First-principles data

## AlSc5N6 (P4/mmm, tetragonal)
r²SCAN results
mean atomic volume: 11.0 Å^3/atom

## GaCo4 (I4/m, tetragonal), spins alternating (001) planes
PBEsol results
mean atomic volume: 10.5 Å^3/atom

## Cu4W3NbTi4 (P-1, triclinic)
r²SCAN results
mean atomic volume: 14.8 Å^3/atom

## SiBr4 (I-43m, cubic), at 1 GPa
HSE06+D3 results
mean atomic volume: 36.0 Å^3/atom
experimental value: SiBr4 (P21/c) at ambient pressure: volume = 33.91 Å³/atom (147 K, diffraction)

## As2PTe3 (P-3m1, trigonal)
rev-vdW-DF2 results
mean atomic volume: 25.7 Å^3/atom

## AgW2Te4 (P3m1, trigonal)
vdW-DF3-opt2 results
mean atomic volume: 24.7 Å^3/atom

## InAu6Ag2Sb (C2, monoclinic)
HSE06 results
mean atomic volume: 18.7 Å^3/atom

## MgLi2SiS2Se2 (Pm), Pm order with 58% unlike pairs
PBEsol results
mean atomic volume: 21.5 Å^3/atom

## Pt3RuGeSi3 (R3, rhombohedral)
MACE-MPA-0 (machine-learned potential) results
mean atomic volume: 14.4 Å^3/atom

## In2TiSe3 (P21/m)
r2SCAN+rVV10 results
mean atomic volume: 24.7 Å^3/atom

## Cd2Hg3Se2TeS2 (Pm), at 3 GPa
SOGGA results
mean atomic volume: 26.4 Å^3/atom

## Cu4Pd3Mn (Immm, orthorhombic)
PBEsol results
mean atomic volume: 12.9 Å^3/atom

## ZnHgSe2 (P21/m)
LDA results
mean atomic volume: 24.7 Å^3/atom

## Sn3Hf2S4Se6 (P3m1, trigonal)
r2SCAN+D3(BJ) results
mean atomic volume: 24.6 Å^3/atom

## AuNi9Si2 (P4/mmm, tetragonal)
PBEsol results
mean atomic volume: 10.9 Å^3/atom

## Cd5Zn2Se3Te4 (R3m)
MACE-MPA-0 (machine-learned potential) results
mean atomic volume: 31.9 Å^3/atom

## Ti3Se4 (C2/m, monoclinic), +1.5% uniaxial strain along [001]
PET-OMat-S (machine-learned potential) results
mean atomic volume: 19.9 Å^3/atom

## Mg3Zn3S4Te2 (P3m1)
PET-OMat-S (machine-learned potential) results
mean atomic volume: 24.9 Å^3/atom

## Be2Si2P3As (Fmm2, orthorhombic), P1 order with 67% unlike pairs
HSE06 results
mean atomic volume: 17.0 Å^3/atom

## Bi4Ba5 (Cmce, orthorhombic), at 1 GPa
PBEsol results
mean atomic volume: 40.3 Å^3/atom

## Mo3Zr4 (I4/mmm, tetragonal)
r²SCAN results
mean atomic volume: 19.5 Å^3/atom

## AlSb2GaN4 (I-4)
PBEsol results
mean atomic volume: 14.2 Å^3/atom

## SrCsH3 (Pm-3m, cubic)
LDA results
mean atomic volume: 21.0 Å^3/atom

## HgLiNaTe2 (I-4m2, tetragonal)
AM05 results
mean atomic volume: 28.6 Å^3/atom

## FeCo5 (Cmmm)
PET-OMat-S (machine-learned potential) results
mean atomic volume: 11.0 Å^3/atom

## WNbS3Se (P3m1, trigonal)
HSE06+D3(BJ) results
mean atomic volume: 18.0 Å^3/atom

## Zr2Ba2N5 (P4/mmm, tetragonal)
SevenNet-0 (machine-learned potential) results
mean atomic volume: 18.2 Å^3/atom

## BiNa2CsSe4 (I-42m, tetragonal)
HSE06 results
mean atomic volume: 35.3 Å^3/atom

## Pd7Ta (Fm-3m, cubic)
mBEEF results
mean atomic volume: 14.8 Å^3/atom

## epsilon-Co (P4_132, cubic)
MACE-MPA-0 (machine-learned potential) results
mean atomic volume: 11.1 Å^3/atom
experimental value: Co (Fm-3m): volume = 11.13 Å³/atom (291 K, diffraction)

## TaW5 (P4/mmm, tetragonal), -1% biaxial strain in the (001) plane
PET-OMAD-S (machine-learned potential) results
mean atomic volume: 15.8 Å^3/atom

## Pt2Nb3 (I4/mmm, tetragonal)
r²SCAN results
mean atomic volume: 17.1 Å^3/atom